* Zn₃Al (Cmmm): DFT-PBEsol (remark: without LO-TO splitting) highest optical phonon frequency at Γ 276 cm⁻¹
* Sc₂O₂S (scandium oxysulphide) (P-3m1), +3% (0001) biaxial strain: WC E_strained − E_unstrained 18.69 meV per atom, mean in-plane normal stress in the tension-positive convention 7.154 GPa
* HfNiCuIn (F-43m), -3% (001) biaxial strain: DFT-HSE06 (remark: without LO-TO splitting) highest optical phonon frequency at Γ 191 cm⁻¹
* In2CuGa3O6 (C2/m): DFT-HSE06 average volume per atom 12.2 Å³ per atom
* PdSn₂ (Fm-3m), uniaxial strain ∥ [001]: -3%: DFT-PBEsol N(E) within ~0.2 eV of E_F 0.381 states/eV per atom, avg. Fermi velocity v_F 9.481 10⁵ m/s, σ (uniaxial, tension positive) -1.842 GPa
* ZrVB4 (P6/mmm), 2 + 2 superlattice: PET-MAD-S 1.6 (machine-learned potential) average volume per atom 9.0 Å³ per atom
* Ta4W2Ti3 (P-3m1), on the lattice of Ta4W2Mo3: DFT (LDA) N(E) within ~0.2 eV of E_F 1.368 states/eV per atom
* Zn4SnGe3N8 (P1): DFT-PBEsol directional harmonic mean hole mass ⟨1/m_h*⟩⁻¹ 0.418 m_e, polycrystalline shear modulus in the Voigt-Reuss-Hill approximation 88.08 GPa, VRH-averaged elastic modulus E 225.3 GPa, maximum phonon frequency at Γ (simulation cell) 737.6 cm⁻¹, mixing enthalpy with respect to Pna21 ZnGeN₂ and Pna21 ZnSnN₂ 10.28 meV per atom, Poisson's ratio ν_H in the Hill approximation 0.279
* Cd₂GeO₄ (cadmium orthogermanate) (C2/m): DFT-r2SCAN electron band mass 0.18 m_e [experiment: Cd2GeO4 (amorphous): electron mass = 0.33 m_e]
* MnCoAl (P4/nmm): rMS-RPBEl net magnetization 0.57 μB per atom
* RbLiSnCl₆ (P312): DFT-HSE06 computed VBM–CBM gap 4.42 eV
* Ba5CaGa2O2 (I4/mmm): DFT-PBEsol N(E) within ~0.4 eV of E_F 0.701 states/eV per atom, polycrystalline shear modulus in the Voigt-Reuss-Hill approximation 20.46 GPa, VRH-averaged elastic modulus E 52.08 GPa, maximum phonon frequency at Γ (simulation cell) 348.7 cm⁻¹, Poisson's ratio ν_H in the Hill approximation 0.273, polycrystalline longitudinal sound velocity 3.567 km/s
* Cd3Hg2S4Te (Imm2), +1.5% biaxial strain in the (100) plane: PET-MAD-S 1.6 (machine-learned potential) E_strained − E_unstrained 3.004 meV per atom, mean in-plane normal stress in the tension-positive convention 1.160 GPa
* In₂Al₅Sb₄As₃ (R3m): AM05 directional harmonic mean hole mass ⟨1/m_h*⟩⁻¹ 0.118 m_e
* rock salt gallium(III) nitride (Fm-3m): DFT-PBEsol polycrystalline longitudinal sound velocity 7.677 km/s, polycrystalline transverse sound velocity 4.552 km/s, elastic Debye temperature θ_D 710.8 K [experiment: GaN (P63mc): longitudinal speed of sound = 7.799 km/s (single crystal, average of measured single-crystal elastic constants), transverse speed of sound = 4.444 km/s (single crystal, average of measured single-crystal elastic constants); GaN (wurtzite, P63mc): Debye temperature = 636 K (0 K, from elastic constants, derived from measured elastic constants)]
* SrCd2Ge2 (I4/mmm): DFT (LDA) ΔH_f -0.39 eV/atom
* brookite titania: DFT-r2SCAN cell length a 5.131 Å, lattice parameter b 9.191 Å, c lattice constant 5.456 Å, crystal density 4.124 g/cm^3, mean nearest-neighbour distance 1.877 Å, min. O–1NN distance 1.857 Å [experiment: a = 5.145, b = 9.184, c = 5.447 Å (diffraction, on the paper's own axes), density = 4.123 g/cm³ (brookite, from unit cell)]
* PbZrP₂O₈ (P-3m1): DFT (LDA) polycrystalline shear modulus in the Voigt-Reuss-Hill approximation 39.20 GPa, VRH-averaged elastic modulus E 102.7 GPa, single-crystal elastic constant C11 174.8 GPa, single-crystal elastic constant C12 97.01 GPa, single-crystal elastic constant C13 47.54 GPa
* CdZn₇S₅Se₃ (P3m1): DFT-PBEsol (remark: without LO-TO splitting) highest optical phonon frequency at Γ 332 cm⁻¹
* ZnGa₂Se₄ (zinc selenogallate) (P-42m): r2SCAN+D3(BJ) average volume per atom 23.6 Å³ per atom
* Fr₂MoAgBr₆ (Fm-3m): DFT-HSE06 lowest zone-center optical phonon frequency (negative if imaginary) 28.64 cm⁻¹
* Cd₂ZnSeTe₂ (I-4m2): DFT (LDA) computed VBM–CBM gap 0.53 eV
* Cs4Sn3PbSb4 (P3m1), -2.4% biaxial strain in the (10-10) plane, other dimensions held: DFT-r2SCAN (remark: without LO-TO splitting) highest optical phonon frequency at Γ 166 cm⁻¹
* Ca₂CuO₃ (dicalcium cuprate) (Immm), +2% (100) biaxial strain: DFT-r2SCAN cell length a 3.221 Å, lattice parameter b 3.860 Å, c lattice constant 12.34 Å, crystal density 4.149 g/cm^3, mean nearest-neighbour distance 2.088 Å, min. Ca–1NN distance 2.378 Å [experiment: Ca2CuO3 (Immm): a = 3.259, b = 3.779, c = 12.239 Å (diffraction, on the paper's own axes); unstrained Ca2CuO3 (Immm): density = 4.21 g/cm³ (single crystal, X-ray density)]
* CsLi₂ScBr₆ (R-3): PET-MAD-S 1.6 (machine-learned potential) bulk elastic modulus 14 GPa
* InAl₃N₃P (Pm): DFT-PBEsol (remark: without LO-TO splitting) highest optical phonon frequency at Γ 685 cm⁻¹
* ScRuPtSn (I-4m2): DFT (LDA) average volume per atom 16.2 Å³ per atom
* SrCu4Sb2 (R-3m), on the lattice of SrCu4As2: WC N(E) within ~0.2 eV of E_F 0.304 states/eV per atom
* CdAs₂ (cadmium diarsenide) (I4₁22), uniaxial strain ∥ [001]: -0.8%: DFT (LDA) E_strained − E_unstrained 0.331 meV per atom, σ (uniaxial, tension positive) -0.518 GPa
* β-beryllia, +1.2% (001) biaxial strain: PET-OMat-S+D3(BJ) (machine-learned potential) E_strained − E_unstrained 2.706 meV per atom, mean in-plane normal stress in the tension-positive convention 5.050 GPa
* Zn₂PbO₄ (Cmmm): WC computed VBM–CBM gap 0.00 eV
* Al7NAs6 (R3m): DFT-HSE06 computed smallest direct gap 0.761 eV